C14H18Br2N2Pd (P-1): calculated and measured properties

Volume
- calculated, rVV10: 10.07 Å³/atom
- calculated, r2SCAN+D3(BJ): 10.05 Å³/atom
- calculated, r2SCAN+rVV10: 9.95 Å³/atom
- expt.: 10.39 Å³/atom (100 K, diffraction)